TM run on LuMn2Si2 in I4/mmm finished: volume = 14.7 Å³/atom
GGA-PBEsol run on Au3Si in Pm-3m finished: volume = 16.7 Å³/atom
HSE run on Ba2OsBiO6 in R-3, at p = 1.5 GPa (remark: not the ground state) finished: volume = 15.1 Å³/atom
GGA-PBEsol run on BeHg2Zn2Se5 in I-4m2 finished: volume = 23.5 Å³/atom
HISS+SOC run on MgCu2SiTe3Se in Cm finished: volume = 26.3 Å³/atom
LDA run on Zn3Al3SbAs2Se3 in Cm finished: volume = 23.0 Å³/atom
r2SCAN+D3(BJ)-ATM run on silicon(IV) selenide (SiSe2) in P6322 finished: volume = 33.5 Å³/atom [experiment: SiSe2 (Ibam): volume = 28.28 Å³/atom (diffraction)]
r2SCAN+D3(BJ) run on Sc2SnS4 in R-3m finished: volume = 24.5 Å³/atom
r²SCAN run on FeCoAl2 in Fm-3m finished: volume = 11.3 Å³/atom
TM run on RhCu2In in P4/mmm finished: volume = 14.0 Å³/atom
HISS run on ordered GaP0.8As0.2 in R3m finished: volume = 20.5 Å³/atom
PET-OMAD-S (machine-learned potential) run on Si4C3Ge in P-43m finished: volume = 12.6 Å³/atom
r²SCAN run on PtAlO4 in Cmmm finished: volume = 9.9 Å³/atom
HSE run on Ga7AlN5As3 in P3m1, -3% (0001) biaxial strain finished: volume = 14.4 Å³/atom
r²SCAN run on InSbS4 in C2/m finished: volume = 24.2 Å³/atom
optB88-vdW run on ordered Mg2Ta0.5Nb0.5N3 in C2 finished: volume = 10.7 Å³/atom
PET-OMat-S+D3(BJ) (machine-learned potential) run on InGa5P5As in P3m1 finished: volume = 21.5 Å³/atom
MACE-MPA-0 (machine-learned potential) run on calcium sulphide (CaS) in P63/mmc, +0.5% [11-20] uniaxial strain finished: volume = 23.8 Å³/atom [experiment: unstrained CaS (Fm-3m): volume = 23.03 Å³/atom (diffraction)]
GGA-PBEsol run on PdNi2Tl in P4/mmm finished: volume = 14.1 Å³/atom
r2SCAN+D3(BJ)-ATM run on yttrium oxide bromide (YOBr) in R-3m finished: volume = 21.0 Å³/atom
PET-OMat-S (machine-learned potential) run on Ca2HfS4 in I4/mmm finished: volume = 24.6 Å³/atom
r²SCAN run on Al2PAs in P3m1, at 2 GPa finished: volume = 21.2 Å³/atom
HSE run on ordered Zn0.5Cd0.5S0.25Se0.5Te0.25 in Cm finished: volume = 26.3 Å³/atom
PET-MAD-S 1.6+D3(BJ) (machine-learned potential) run on CaMoN2 in P63/mmc finished: volume = 11.1 Å³/atom
r2SCAN+D3(BJ)-ATM run on ordered BaZn0.5Cd1.5O3 in C2 finished: volume = 15.2 Å³/atom
GGA-PBEsol run on HfRuTe in F-43m (remark: doubtful: two programs disagree under PBEsol) finished: volume = 20.3 Å³/atom
r2SCAN+D3(BJ) run on BiSbAlS4Br in Cm, -2.4% (001) biaxial strain finished: volume = 23.0 Å³/atom
vdW-DF-cx run on PtAg5 in Cmmm finished: volume = 16.6 Å³/atom
r²SCAN run on ordered CdS0.5Se0.5 in I-42d finished: volume = 27.1 Å³/atom
MS0 run on TlNaCdSnS4 in I-4 finished: volume = 27.3 Å³/atom
LDA run on Al4N3P in P-43m finished: volume = 12.4 Å³/atom
r²SCAN run on ordered Mg0.6Hg0.4Te in R3m, at p = 2 GPa finished: volume = 32.9 Å³/atom